DFT results

trigonal Ir₂Cd₃ (space group P-3m1) by PET-OMat-S (machine-learned potential) (remark: without LO-TO splitting) -> maximum zone-center phonon frequency (no LO-TO splitting) 210 1/cm
orthorhombic Ba₂AuO₃ (space group Immm) by GGA-PBEsol (remark: without LO-TO splitting) -> maximum zone-center phonon frequency (no LO-TO splitting) 502 1/cm
tetragonal Zr₂RuIn (space group P4/mmm), on the lattice of Zr2FeIn by r²SCAN (remark: doubtful: it relaxed to a cell whose proportions differ from the given one's by over 8%; without LO-TO splitting) -> maximum zone-center phonon frequency (no LO-TO splitting) 212 1/cm
orthorhombic bismuth tantalate (space group Cmc2₁) by GGA-PBEsol (remark: without LO-TO splitting) -> maximum zone-center phonon frequency (no LO-TO splitting) 892 1/cm
cubic Ti₆PdAu (space group Pm-3) by GGA-PBEsol (remark: without LO-TO splitting) -> maximum zone-center phonon frequency (no LO-TO splitting) 297 1/cm
orthorhombic Ga₂BAs₂Sb (space group Imm2) by PET-OMat-S+D3(BJ) (machine-learned potential) (remark: without LO-TO splitting) -> maximum zone-center phonon frequency (no LO-TO splitting) 595 1/cm
trigonal Ba₃Au₂Cd₂As₄ (space group P-3m1) by r²SCAN (remark: without LO-TO splitting) -> maximum zone-center phonon frequency (no LO-TO splitting) 169 1/cm
rhombohedral Cd₃HgS₂Te₂ (space group R3m) by GGA-PBEsol (remark: without LO-TO splitting) -> maximum zone-center phonon frequency (no LO-TO splitting) 272 1/cm
orthorhombic Lu₃NbN₄ (space group Cmmm) by GGA-PBEsol (remark: without LO-TO splitting) -> maximum zone-center phonon frequency (no LO-TO splitting) 607 1/cm
Nb4Ti3Mo2 (space group P-3m1) by r²SCAN (remark: without LO-TO splitting) -> maximum zone-center phonon frequency (no LO-TO splitting) 238 1/cm
tetragonal CuGa₃As₂Te₂ (space group P-4m2) by HSE (remark: without LO-TO splitting) -> maximum zone-center phonon frequency (no LO-TO splitting) 262 1/cm
TaMnIrAl (space group F-43m), +0.75% uniaxial strain along [111] by MACE-MPA-0 (machine-learned potential) (remark: without LO-TO splitting) -> maximum zone-center phonon frequency (no LO-TO splitting) 295 1/cm
NiWO4 (space group P2/c), -3% biaxial strain in the (100) plane by GGA-PBEsol (remark: not the ground state; without LO-TO splitting) -> maximum zone-center phonon frequency (no LO-TO splitting) 837 1/cm; vs measured: unstrained NiWO4 (monoclinic wolframite, P2/c): highest zone-centre phonon = 892 cm⁻¹ (single crystal, 300 K, polarized Raman scattering)
tetragonal InGa₂P₂As (space group I-4m2) by BEEF-vdW (remark: without LO-TO splitting) -> maximum zone-center phonon frequency (no LO-TO splitting) 336 1/cm
monoclinic Sn₂Se₅ (space group C2/m) by HSE (remark: without LO-TO splitting) -> maximum zone-center phonon frequency (no LO-TO splitting) 236 1/cm
tetragonal TaMo₄ (space group I4/m), +3.6% biaxial strain in the (001) plane by CHGNet 0.3.0 (machine-learned potential) (remark: without LO-TO splitting) -> maximum zone-center phonon frequency (no LO-TO splitting) 133 1/cm